compound	space group	functional	result	lab value
tetragonal Zr₂MoIr	P4/mmm	r²SCAN	interband contribution to ε2 at 0.5 eV 94; interband contribution to ε2 at 0.75 eV 47; interband contribution to ε2 at 1 eV 30; interband contribution to ε2 at 1.25 eV 26; interband contribution to ε2 at 1.5 eV 25; interband contribution to ε2 at 2 eV 23	-
trigonal LaCr(AsO₄)₂	P-3m1	r2SCAN+U	separation of the two highest valence bands in the VBM spin channel 0.04 eV	-
rhombohedral FrK₂Ag₃As₂	R-3m	r2SCAN+SOC	band gap Eg including spin-orbit coupling (r2SCAN) 1.13 eV	-
monoclinic Co₂PdSe₄	C2/m	r²SCAN	volume-specific absorption cross-section σ_abs/V of a small sphere in H₂O (400–700 nm) 20 μm²/μm³; volume-specific absorption cross-section σ_abs/V of a small sphere in H₂O (700–1350 nm) 5.7 μm²/μm³	-
triclinic C₁₈H₁₆CoN₆O₂S₂	P-1	r2SCAN+rVV10	EFG tensor eigenvalue Vzz for Co 14.8 ×10²¹ V/m²; ηQ(Co) 0.51; magnitude of the Co quadrupole coupling constant 151 MHz; highest-frequency Co NQR line 31.4 MHz; EFG tensor eigenvalue Vzz for O -14.5 ×10²¹ V/m²; ηQ(O) 0.54	-
hexagonal Cr₄InGeN₂	P-6m2	r²SCAN	mean Cr Bader volume 10.0 Å3; mean In Bader volume 22.3 Å3; mean Ge Bader volume 19.0 Å3; mean N Bader volume 10.3 Å3	-
orthorhombic BaIn₂GaGe	Imm2	r²SCAN	volume-specific absorption cross-section σ_abs/V of a small sphere in H₂O (400–700 nm) 12 μm²/μm³; volume-specific absorption cross-section σ_abs/V of a small sphere in H₂O (700–1350 nm) 3.9 μm²/μm³	-
Zr3N4	Pnma	r²SCAN	shear modulus of elasticity 96.6 GPa; modulus of elasticity 251 GPa; Poisson's ratio 0.30; ρ_calc 6.30 g/cm^3; bulk modulus of elasticity 196 GPa; universal anisotropic index 1.0	Zr3N4 (Pnma): Young's modulus 171.5 GPa (film, mean of five paired hardness and modulus readings); Zr3N4 (cubic (c-Zr3N4), I-43d): density 7.15 g/cm³; Zr3N4 (cubic, I-43d): bulk modulus 224 GPa
Sr2Rh4Ga3Sn	P-4m2	r²SCAN	elastic stiffness constant C11 146 GPa; elastic stiffness constant C12 67.5 GPa; elastic stiffness constant C13 88.9 GPa; elastic stiffness constant C33 136 GPa; elastic stiffness constant C44 31.3 GPa; elastic stiffness constant C66 37.0 GPa	-
monoclinic KNaZnH₄	P2₁/m	r²SCAN	volume per atom 14.3 Å^3/atom	-
cubic CeCr₂Al₂₀	Fd-3m	r2SCAN+SOC	local orbital moment on Ce for spin quantisation along the a axis -0.125 Bohr magnetons; local orbital moment on Cr for spin quantisation along the a axis -0.006 Bohr magnetons	-
monoclinic BaTmFe₄O₇	P2₁	r2SCAN+U shifted to the HSE06 gap	n (λ = 589 nm, E at 42° to c) 2.16; n (λ = 589 nm, E at 43° to a) 2.27; refractive index nb at 589 nm 2.31	-
BaSrPtZn	R3m	r2SCAN+rVV10	interband contribution to ε2 at 3 eV 3.3; interband contribution to ε2 at 5 eV 2.5	-
orthorhombic P₂S₃	Pmn2₁	r2SCAN+rVV10	P–S nearest-neighbor distance 2.12 Å	-
orthorhombic Ca₂Ir₃In₅	Cmc2₁	r²SCAN	mean Bader charge on calcium atoms 1.39 e; mean Bader charge on iridium atoms -1.52 e; mean Bader charge on indium atoms 0.36 e	-
tetragonal Pd₂CuGa	I4/mmm	r²SCAN	R at λ = 450 nm 51 %; R at λ = 550 nm 56 %; R at λ = 633 nm 59 %; R at λ = 650 nm 60 %	-